DFT results

Within DFT (PBE), the P_N defect in delta′-Ti2N (I41/amd) (1 in 10) is found to have an a of 4.212 Å, a unit-cell parameter c of 8.947 Å, a doped-site bond distance d_avg, averaged over the 6 nearest neighbours of 2.273 Å and a volumetric strain based on volume per atom of 3.995 %.

Experiment gives Ni2B (I4/mcm) a = 4.99 Å. Ni2B (I4/mcm) was studied in r2SCAN meta-GGA, where its a equals 4.928 Å and its unit-cell parameter c equals 4.214 Å.

In4GaP4As (Cm) was studied in DFT (PBE), where its a equals 7.244 Å, its unit-cell edge length b equals 4.183 Å and its unit-cell parameter c equals 17.29 Å.

Experiment gives unstrained AlN (wurtzite, P63mc) a = 3.112, c = 4.981 Å. wurtzite AlN (P63mc) (under -1.5% of biaxial strain in the (0001) plane) was studied in DFT (PBE), where its a equals 3.082 Å and its unit-cell parameter c equals 5.056 Å.

The Ag_Zn defect (next to 4 S) in Zn2SSe (P-4m2) (1 in 16) was studied in DFT (PBEsol), where its a equals 3.885 Å, its unit-cell parameter c equals 11.09 Å, its doped-site bond distance d_avg, averaged over the 4 nearest neighbours equals 2.463 Å and its volumetric strain based on volume per atom equals 0.759 %.

As substituting for Si in Li2MgSi (P-43m) (1 in 8) was studied in DFT (PBEsol), where its a equals 6.330 Å, its doped-site bond distance d_avg, averaged over the 14 nearest neighbours equals 2.979 Å and its volumetric strain based on volume per atom equals 0.587 %.

The As_Se defect in 1T-SnSSe (25% As) was studied in rev-vdW-DF2, where its a equals 3.845 Å, its unit-cell parameter c equals 5.497 Å, its doped-site bond distance d_avg, averaged over the 3 nearest neighbours equals 2.728 Å and its volumetric strain based on volume per atom equals -4.507 %.

Experimentally, SrAl2 (Fd-3m) has a = 8.325 Å. Within DFT (PBEsol), cubic Laves phase SrAl2 is found to have an a of 8.203 Å.

In2TeSe (P1) was studied in PBE+D3(BJ), where its a equals 4.299 Å, its unit-cell edge length b equals 6.424 Å and its unit-cell parameter c equals 17.52 Å.

Within DFT (PBE), the Si_As defect (next to 2 Al and 2 Ga) in Ga2AlAs3 (Imm2) (6.67% Si) is found to have an a of 4.067 Å, a unit-cell edge length b of 12.20 Å, a unit-cell parameter c of 5.765 Å, a doped-site bond distance d_avg, averaged over the 4 nearest neighbours of 2.433 Å and a volumetric strain based on volume per atom of -0.066 %.

Cd substituting for In in InAlN2 (P3m1) (under +1.5% of biaxial strain in the (0001) plane (on the ordered crystal's own axes), 1 in 9) was studied in DFT (PBE), where its a equals 3.386 Å, its unit-cell parameter c equals 5.482 Å, its doped-site bond distance d_avg, averaged over the 4 nearest neighbours equals 2.218 Å and its volumetric strain based on volume per atom equals 0.511 %.

Experiment gives Li7SbO6 (R3) a = 5.393, c = 15.084 Å (diffraction). Li7SbO6 (R3) was studied in DFT (PBEsol), where its a equals 5.561 Å and its unit-cell parameter c equals 14.52 Å.

Within DFT (PBE), the Ni_Fe defect in BaFeCoAs2 (I-4m2) (1 in 5) is found to have an a of 3.924 Å, a unit-cell parameter c of 12.93 Å, a doped-site bond distance d_avg, averaged over the 4 nearest neighbours of 2.375 Å and a volumetric strain based on volume per atom of 0.288 %.

Within r2SCAN meta-GGA, GaAlBAs3 (P3m1) is found to have an a of 3.807 Å and a unit-cell parameter c of 9.463 Å.

Within r2SCAN meta-GGA, Ge5Si3 (P3m1) is found to have an a of 3.933 Å and a unit-cell parameter c of 12.91 Å.

InGaS2 (P63mc) was studied in PBE+D3(BJ), where its a equals 3.721 Å and its unit-cell parameter c equals 15.87 Å.

Within DFT (PBE), the F_O defect in rutile IrO2 (1 in 16) is found to have an a of 4.557 Å, a unit-cell parameter c of 3.192 Å, a doped-site bond distance d_avg, averaged over the 3 nearest neighbours of 2.101 Å and a volumetric strain based on volume per atom of 1.175 %.

Ag substituting for Ni (next to 4 Ni, 3 Pt and 3 Si) in IrPt2Ni5Si4 (P3m1) (6.67% Ag) was studied in DFT (PBE), where its a equals 3.937 Å, its unit-cell parameter c equals 11.51 Å, its doped-site bond distance d_avg, averaged over the 10 nearest neighbours equals 2.696 Å and its volumetric strain based on volume per atom equals 1.268 %.

Experimentally, LaAuAl3 (I4mm) has a = 4.366 Å (295 K). Within DFT (PBE), LaAuAl3 (I4mm) is found to have an a of 4.388 Å and a unit-cell parameter c of 10.94 Å.

Within DFT (PBEsol), CdZn3Te4 (P3m1) is found to have an a of 4.348 Å and a unit-cell parameter c of 14.39 Å.

Within DFT (PBE), In4AlP2As3 (R3m) is found to have an a of 4.241 Å and a unit-cell parameter c of 52.12 Å.

In experiments on MgSiN2 (Pna21), a = 5.272, b = 6.473, c = 4.986 Å (300 K, time-of-flight neutron powder diffraction, on the paper's own axes) and the density is 3140 kg/m³ (ceramic, 300 K). orthorhombic MgSiN2 (Pna21) was studied in DFT (PBEsol), where its a equals 5.277 Å, its unit-cell edge length b equals 6.470 Å, its unit-cell parameter c equals 4.994 Å, its crystallographic density D_x equals 3.132 g/cm^3, its mean NN distance equals 1.827 Å and its minimum interatomic distance equals 1.738 Å.

Within DFT (PBEsol), the Al_Ge defect in WGeSi (P4/mmm) (1 in 8) is found to have an a of 3.254 Å, a unit-cell parameter c of 8.027 Å, a doped-site bond distance d_avg, averaged over the 10 nearest neighbours of 2.667 Å and a volumetric strain based on volume per atom of -0.068 %.

When Zn (P63/mmc) is measured, a = 2.665, c = 4.947 Å (293 K) and the density is 7133 kg/m³ (hcp, 298 K). hcp Zn (P63/mmc) was studied in DFT (PBEsol), where its a equals 2.643 Å, its unit-cell parameter c equals 4.645 Å, its crystallographic density D_x equals 7.729 g/cm^3, its mean NN distance equals 2.643 Å and its Zn–neighbour distance averaged over the 12 closest atoms equals 2.711 Å.

Se substituting for P in Ga3NPAs (P3m1) (1 in 4) was studied in DFT (PBE), where its a equals 3.782 Å, its unit-cell parameter c equals 9.282 Å, its doped-site bond distance d_avg, averaged over the 4 nearest neighbours equals 2.522 Å and its volumetric strain based on volume per atom equals 2.685 %.

Experiment gives HgIn2Te4 (phase not stated) a density of 6.3 g/cm³. Within DFT (PBEsol), HgIn2Te4 (C2) is found to have an a of 8.802 Å, a unit-cell edge length b of 12.35 Å, a unit-cell parameter c of 6.227 Å, a crystallographic density D_x of 6.519 g/cm^3, a mean NN distance of 2.805 Å and an In–neighbour distance averaged over the 4 closest atoms of 2.806 Å.

The N_O defect (site 1 of 9) in Ba2SrTi3O9 (Pm) (5.56% N) was studied in DFT (PBE), where its a equals 3.988 Å, its unit-cell edge length b equals 3.945 Å, its unit-cell parameter c equals 12.70 Å, its average nearest-neighbor distance at the doped site equals 2.049 Å and its volumetric strain based on volume per atom equals 1.815 %.

Within DFT (PBE), the P_O defect (next to 3 Mg and 1 Zn) in MgZnO2 (P3m1) (1 in 18) is found to have an a of 3.335 Å, a unit-cell parameter c of 5.307 Å, a doped-site bond distance d_avg, averaged over the 4 nearest neighbours of 2.365 Å and a volumetric strain based on volume per atom of 4.129 %.

Within DFT (PBE), the Ga_Hg defect (next to 1 S and 3 Se) in HgZn2S2Se (P3m1) (1 in 6) is found to have an a of 3.992 Å, a unit-cell parameter c of 20.24 Å, a doped-site bond distance d_avg, averaged over the 4 nearest neighbours of 2.475 Å and a volumetric strain based on volume per atom of -0.537 %.

Within DFT (PBE), Ba2ZrPbO6 (P4/mmm) is found to have an a of 6.041 Å and a unit-cell parameter c of 4.292 Å.

Within PBE+D3(BJ), Hf3TiS5Se3 (P3m1) is found to have an a of 3.599 Å and a unit-cell parameter c of 23.33 Å.

Experimentally, KLaO2 (R-3m) has a = 3.7, c = 18.71 Å (diffraction). Within DFT (PBEsol), KLaO2 (R-3m) is found to have an a of 3.690 Å and a unit-cell parameter c of 18.53 Å.